Computed values

RbInSe in #63 | HISS | volume: 33.4 Å³/atom
ordered InP0.4Sb0.6 in #119 | r²SCAN | volume: 31.2 Å³/atom
Hf2SnPtS8 in C2/m | HSE | volume: 22.6 Å³/atom
tetragonal hafnium oxide | MACE-MPA-0 (machine-learned potential) | volume: 11.3 Å³/atom; vs experiment: HfO2 (P21/c): volume = 11.53 Å³/atom (diffraction)
Ir8PdPt in #83 | r2SCAN+SOC | volume: 14.4 Å³/atom
LaScTa2O8 in #5 | SG4 | volume: 12.3 Å³/atom
chloromagnesite (magnesium chloride) | PBEsol+D3(BJ) | volume: 20.9 Å³/atom; vs experiment: volume = 21.88 Å³/atom (diffraction)
Pt2AgGa in #123 | mBEEF | volume: 15.1 Å³/atom